DFT results

* lanthanum tungsten oxide La₆WO₁₂ in R3̄: HSE lattice thermal conductivity along a at 300 K by the Boltzmann equation in HSE06 2.83 W/(m K), lattice thermal conductivity along b at 300 K by the Boltzmann equation in HSE06 2.83 W/(m K), lattice thermal conductivity along c at 300 K by the Boltzmann equation in HSE06 3.30 W/(m K), free path beyond which half of the heat is carried at 300 K by the Boltzmann equation in HSE06 25.8 nm, mean lattice thermal conductivity with one isotope of each element at 300 K by the Boltzmann equation in HSE06 2.99 W/(m K), share of the heat-carrying phonons' scattering that is by four-phonon collisions at 300 K by the Boltzmann equation in HSE06 7.1 %
* calcium cadmium sulfide Ca₄CdS₅ in R3m: HSE lattice thermal conductivity along a at 300 K by the Boltzmann equation in HSE06 7.83 W/(m K), lattice thermal conductivity along b at 300 K by the Boltzmann equation in HSE06 7.83 W/(m K), lattice thermal conductivity along c at 300 K by the Boltzmann equation in HSE06 2.81 W/(m K), free path beyond which half of the heat is carried at 300 K by the Boltzmann equation in HSE06 20.7 nm, mean lattice thermal conductivity with one isotope of each element at 300 K by the Boltzmann equation in HSE06 6.24 W/(m K), share of the heat-carrying phonons' scattering that is by four-phonon collisions at 300 K by the Boltzmann equation in HSE06 11.1 %
* LaSF in P4/nmm: HSE lattice thermal conductivity along a at 300 K by the Boltzmann equation in HSE06 4.18 W/(m K), lattice thermal conductivity along b at 300 K by the Boltzmann equation in HSE06 4.18 W/(m K), lattice thermal conductivity along c at 300 K by the Boltzmann equation in HSE06 3.94 W/(m K), free path beyond which half of the heat is carried at 300 K by the Boltzmann equation in HSE06 15.8 nm, mean lattice thermal conductivity with one isotope of each element at 300 K by the Boltzmann equation in HSE06 4.11 W/(m K), share of the heat-carrying phonons' scattering that is by four-phonon collisions at 300 K by the Boltzmann equation in HSE06 5.7 %
* CuAu-ordered Ga₀.₅Al₀.₅As in P4̄m2: HSE lattice thermal conductivity along a at 300 K by the Boltzmann equation in HSE06 44.98 W/(m K), lattice thermal conductivity along b at 300 K by the Boltzmann equation in HSE06 44.98 W/(m K), lattice thermal conductivity along c at 300 K by the Boltzmann equation in HSE06 39.25 W/(m K), free path beyond which half of the heat is carried at 300 K by the Boltzmann equation in HSE06 264.8 nm, mean lattice thermal conductivity with one isotope of each element at 300 K by the Boltzmann equation in HSE06 43.85 W/(m K), share of the heat-carrying phonons' scattering that is by four-phonon collisions at 300 K by the Boltzmann equation in HSE06 10.0 % [experiment: Ga0.5Al0.5As (alloy, F-43m): thermal conductivity 11 W/(m K) (alloy)]
* neodymium scandium oxide NdScO₃ in Pnma: HSE lattice thermal conductivity along a at 300 K by the Boltzmann equation in HSE06 4.75 W/(m K), lattice thermal conductivity along b at 300 K by the Boltzmann equation in HSE06 4.76 W/(m K), lattice thermal conductivity along c at 300 K by the Boltzmann equation in HSE06 5.52 W/(m K), free path beyond which half of the heat is carried at 300 K by the Boltzmann equation in HSE06 75.8 nm, mean lattice thermal conductivity with one isotope of each element at 300 K by the Boltzmann equation in HSE06 5.05 W/(m K), share of the heat-carrying phonons' scattering that is by four-phonon collisions at 300 K by the Boltzmann equation in HSE06 8.9 %
* Ni₃As₂O₈ in Cmce: HSE (remark: without scattering by spins) lattice thermal conductivity along a at 300 K by the Boltzmann equation in HSE06 12.62 W/(m K), lattice thermal conductivity along b at 300 K by the Boltzmann equation in HSE06 10.96 W/(m K), lattice thermal conductivity along c at 300 K by the Boltzmann equation in HSE06 14.63 W/(m K), mean lattice thermal conductivity with one isotope of each element at 300 K by the Boltzmann equation in HSE06 12.85 W/(m K), lattice thermal conductivity in its best direction at 300 K by the Boltzmann equation in HSE06 14.63 W/(m K)
* ordered In₀.₇₅Al₀.₂₅P in P4̄3m: HSE lattice thermal conductivity along a at 300 K by the Boltzmann equation in HSE06 41.15 W/(m K), lattice thermal conductivity along b at 300 K by the Boltzmann equation in HSE06 41.15 W/(m K), lattice thermal conductivity along c at 300 K by the Boltzmann equation in HSE06 41.15 W/(m K), free path beyond which half of the heat is carried at 300 K by the Boltzmann equation in HSE06 504.5 nm, mean lattice thermal conductivity with one isotope of each element at 300 K by the Boltzmann equation in HSE06 41.43 W/(m K), share of the heat-carrying phonons' scattering that is by four-phonon collisions at 300 K by the Boltzmann equation in HSE06 16.7 %
* Ca2BeN2 in I4/mmm: HSE lattice thermal conductivity along a at 300 K by the Boltzmann equation in HSE06 15.58 W/(m K), lattice thermal conductivity along b at 300 K by the Boltzmann equation in HSE06 15.58 W/(m K), lattice thermal conductivity along c at 300 K by the Boltzmann equation in HSE06 11.00 W/(m K), free path beyond which half of the heat is carried at 300 K by the Boltzmann equation in HSE06 26.1 nm, mean lattice thermal conductivity with one isotope of each element at 300 K by the Boltzmann equation in HSE06 14.52 W/(m K), share of the heat-carrying phonons' scattering that is by four-phonon collisions at 300 K by the Boltzmann equation in HSE06 8.6 %
* BaSnB₂O₆ in R3̄: HSE lattice thermal conductivity along a at 300 K by the Boltzmann equation in HSE06 5.56 W/(m K), lattice thermal conductivity along b at 300 K by the Boltzmann equation in HSE06 5.56 W/(m K), lattice thermal conductivity along c at 300 K by the Boltzmann equation in HSE06 2.76 W/(m K), free path beyond which half of the heat is carried at 300 K by the Boltzmann equation in HSE06 30.4 nm, mean lattice thermal conductivity with one isotope of each element at 300 K by the Boltzmann equation in HSE06 4.68 W/(m K), share of the heat-carrying phonons' scattering that is by four-phonon collisions at 300 K by the Boltzmann equation in HSE06 13.4 % [experiment: thermal conductivity 5.4 W/(m K) (commercial low-temperature co-fired ceramic), thermal conductivity 5.4 W/(m K) (low-temperature cofired ceramic)]
* ordered Cd₀.₂₅Zn₀.₇₅S in P3m1: HSE lattice thermal conductivity along a at 300 K by the Boltzmann equation in HSE06 14.38 W/(m K), lattice thermal conductivity along b at 300 K by the Boltzmann equation in HSE06 14.38 W/(m K), lattice thermal conductivity along c at 300 K by the Boltzmann equation in HSE06 11.24 W/(m K), free path beyond which half of the heat is carried at 300 K by the Boltzmann equation in HSE06 190.5 nm, mean lattice thermal conductivity with one isotope of each element at 300 K by the Boltzmann equation in HSE06 14.00 W/(m K), share of the heat-carrying phonons' scattering that is by four-phonon collisions at 300 K by the Boltzmann equation in HSE06 18.7 %
* copper beryllium gallium selenide CuBe₂GaSe₄ in I4̄2m: HSE lattice thermal conductivity along a at 300 K by the Boltzmann equation in HSE06 17.30 W/(m K), lattice thermal conductivity along b at 300 K by the Boltzmann equation in HSE06 17.30 W/(m K), lattice thermal conductivity along c at 300 K by the Boltzmann equation in HSE06 14.78 W/(m K), free path beyond which half of the heat is carried at 300 K by the Boltzmann equation in HSE06 186.4 nm, mean lattice thermal conductivity with one isotope of each element at 300 K by the Boltzmann equation in HSE06 17.14 W/(m K), share of the heat-carrying phonons' scattering that is by four-phonon collisions in HSE06 at 300 K 9.5 %
* vanadium oxide VO in Pmmn: HSE (remark: without scattering by spins) lattice thermal conductivity along a at 300 K by the Boltzmann equation in HSE06 67.70 W/(m K), lattice thermal conductivity along b at 300 K by the Boltzmann equation in HSE06 57.92 W/(m K), lattice thermal conductivity along c at 300 K by the Boltzmann equation in HSE06 49.38 W/(m K), mean lattice thermal conductivity with one isotope of each element at 300 K by the Boltzmann equation in HSE06 58.37 W/(m K), lattice thermal conductivity in its best direction at 300 K by the Boltzmann equation in HSE06 67.70 W/(m K)
* AlGeO₃ in P3̄1m: HSE lattice thermal conductivity along a at 300 K by the Boltzmann equation in HSE06 50.54 W/(m K), lattice thermal conductivity along b at 300 K by the Boltzmann equation in HSE06 50.54 W/(m K), lattice thermal conductivity along c at 300 K by the Boltzmann equation in HSE06 33.78 W/(m K), free path beyond which half of the heat is carried at 300 K by the Boltzmann equation in HSE06 217.6 nm, mean lattice thermal conductivity with one isotope of each element at 300 K by the Boltzmann equation in HSE06 46.64 W/(m K), share of the heat-carrying phonons' scattering that is by four-phonon collisions at 300 K by the Boltzmann equation in HSE06 1.8 %
* BaCu2O2 in I41/amd: HSE lattice thermal conductivity along a at 300 K by the Boltzmann equation in HSE06 2.79 W/(m K), lattice thermal conductivity along b at 300 K by the Boltzmann equation in HSE06 2.79 W/(m K), lattice thermal conductivity along c at 300 K by the Boltzmann equation in HSE06 1.81 W/(m K), free path beyond which half of the heat is carried at 300 K by the Boltzmann equation in HSE06 9.0 nm, mean lattice thermal conductivity with one isotope of each element at 300 K by the Boltzmann equation in HSE06 2.49 W/(m K), share of the heat-carrying phonons' scattering that is by four-phonon collisions at 300 K by the Boltzmann equation in HSE06 18.6 %
* Zn2OS in I-42d: HSE lattice thermal conductivity along a at 300 K by the Boltzmann equation in HSE06 20.05 W/(m K), lattice thermal conductivity along b at 300 K by the Boltzmann equation in HSE06 20.05 W/(m K), lattice thermal conductivity along c at 300 K by the Boltzmann equation in HSE06 20.96 W/(m K), free path beyond which half of the heat is carried at 300 K by the Boltzmann equation in HSE06 184.1 nm, mean lattice thermal conductivity with one isotope of each element at 300 K by the Boltzmann equation in HSE06 21.37 W/(m K), share of the heat-carrying phonons' scattering that is by four-phonon collisions at 300 K by the Boltzmann equation in HSE06 9.8 %
* TaCaO₂N in Pmc2₁: HSE lattice thermal conductivity along a at 300 K by the Boltzmann equation in HSE06 4.06 W/(m K), lattice thermal conductivity along b at 300 K by the Boltzmann equation in HSE06 3.19 W/(m K), lattice thermal conductivity along c at 300 K by the Boltzmann equation in HSE06 3.95 W/(m K), free path beyond which half of the heat is carried at 300 K by the Boltzmann equation in HSE06 17.9 nm, mean lattice thermal conductivity with one isotope of each element at 300 K by the Boltzmann equation in HSE06 3.75 W/(m K), share of the heat-carrying phonons' scattering that is by four-phonon collisions at 300 K by the Boltzmann equation in HSE06 9.0 %
* thiospinel Cr₂MgS₄: HSE (remark: without scattering by spins) lattice thermal conductivity along a at 300 K by the Boltzmann equation in HSE06 22.53 W/(m K), lattice thermal conductivity along b at 300 K by the Boltzmann equation in HSE06 22.53 W/(m K), lattice thermal conductivity along c at 300 K by the Boltzmann equation in HSE06 22.53 W/(m K), mean lattice thermal conductivity with one isotope of each element at 300 K by the Boltzmann equation in HSE06 23.12 W/(m K), lattice thermal conductivity in its best direction at 300 K by the Boltzmann equation in HSE06 22.53 W/(m K)
* Cu3Nb2O8 in P-1: HSE (remark: without scattering by spins) lattice thermal conductivity along a at 300 K by the Boltzmann equation in HSE06 7.97 W/(m K), lattice thermal conductivity along b at 300 K by the Boltzmann equation in HSE06 7.66 W/(m K), lattice thermal conductivity along c at 300 K by the Boltzmann equation in HSE06 4.83 W/(m K), mean lattice thermal conductivity with one isotope of each element at 300 K by the Boltzmann equation in HSE06 6.62 W/(m K), lattice thermal conductivity in its best direction at 300 K by the Boltzmann equation in HSE06 8.96 W/(m K) [experiment: thermal conductivity 6.1 W/(m K) (polycrystal, 95% dense, 295 K, xenon flash)]
* magnesium tin phosphide MgSnP₂ in I4̄2d: HSE lattice thermal conductivity along a at 300 K by the Boltzmann equation in HSE06 19.16 W/(m K), lattice thermal conductivity along b at 300 K by the Boltzmann equation in HSE06 19.16 W/(m K), lattice thermal conductivity along c at 300 K by the Boltzmann equation in HSE06 22.42 W/(m K), free path beyond which half of the heat is carried at 300 K by the Boltzmann equation in HSE06 267.8 nm, mean lattice thermal conductivity with one isotope of each element at 300 K by the Boltzmann equation in HSE06 21.48 W/(m K), share of the heat-carrying phonons' scattering that is by four-phonon collisions at 300 K by the Boltzmann equation in HSE06 7.5 %
* Ho₂O₂S in P3̄m1: HSE lattice thermal conductivity along a at 300 K by the Boltzmann equation in HSE06 16.52 W/(m K), lattice thermal conductivity along b at 300 K by the Boltzmann equation in HSE06 16.52 W/(m K), lattice thermal conductivity along c at 300 K by the Boltzmann equation in HSE06 10.92 W/(m K), free path beyond which half of the heat is carried at 300 K by the Boltzmann equation in HSE06 54.0 nm, mean lattice thermal conductivity with one isotope of each element at 300 K by the Boltzmann equation in HSE06 14.69 W/(m K), share of the heat-carrying phonons' scattering that is by four-phonon collisions at 300 K by the Boltzmann equation in HSE06 4.3 %
* hexagonal InGdO₃: HSE (remark: without scattering by spins) lattice thermal conductivity along a at 300 K by the Boltzmann equation in HSE06 10.79 W/(m K), lattice thermal conductivity along b at 300 K by the Boltzmann equation in HSE06 10.79 W/(m K), lattice thermal conductivity along c at 300 K by the Boltzmann equation in HSE06 12.08 W/(m K), mean lattice thermal conductivity with one isotope of each element at 300 K by the Boltzmann equation in HSE06 11.27 W/(m K), lattice thermal conductivity in its best direction at 300 K by the Boltzmann equation in HSE06 12.08 W/(m K)
* Sr₃BO₃P in P6₃/mmc: HSE lattice thermal conductivity along a at 300 K by the Boltzmann equation in HSE06 2.70 W/(m K), lattice thermal conductivity along b at 300 K by the Boltzmann equation in HSE06 2.70 W/(m K), lattice thermal conductivity along c at 300 K by the Boltzmann equation in HSE06 2.65 W/(m K), free path beyond which half of the heat is carried at 300 K by the Boltzmann equation in HSE06 35.2 nm, mean lattice thermal conductivity with one isotope of each element at 300 K by the Boltzmann equation in HSE06 2.73 W/(m K), share of the heat-carrying phonons' scattering that is by four-phonon collisions at 300 K by the Boltzmann equation in HSE06 7.7 %
* calcium zirconium oxide Ca₂Zr₃O₈ in C2/m: HSE lattice thermal conductivity along a at 300 K by the Boltzmann equation in HSE06 4.80 W/(m K), lattice thermal conductivity along b at 300 K by the Boltzmann equation in HSE06 6.79 W/(m K), lattice thermal conductivity along c at 300 K by the Boltzmann equation in HSE06 7.42 W/(m K), free path beyond which half of the heat is carried at 300 K by the Boltzmann equation in HSE06 41.1 nm, mean lattice thermal conductivity with one isotope of each element at 300 K by the Boltzmann equation in HSE06 6.29 W/(m K), share of the heat-carrying phonons' scattering that is by four-phonon collisions at 300 K by the Boltzmann equation in HSE06 4.3 %
* ZnBeGe2N4 in I-4: HSE lattice thermal conductivity along a at 300 K by the Boltzmann equation in HSE06 48.50 W/(m K), lattice thermal conductivity along b at 300 K by the Boltzmann equation in HSE06 48.50 W/(m K), lattice thermal conductivity along c at 300 K by the Boltzmann equation in HSE06 59.18 W/(m K), free path beyond which half of the heat is carried at 300 K by the Boltzmann equation in HSE06 202.0 nm, mean lattice thermal conductivity with one isotope of each element at 300 K by the Boltzmann equation in HSE06 61.52 W/(m K), share of the heat-carrying phonons' scattering that is by four-phonon collisions at 300 K by the Boltzmann equation in HSE06 2.0 %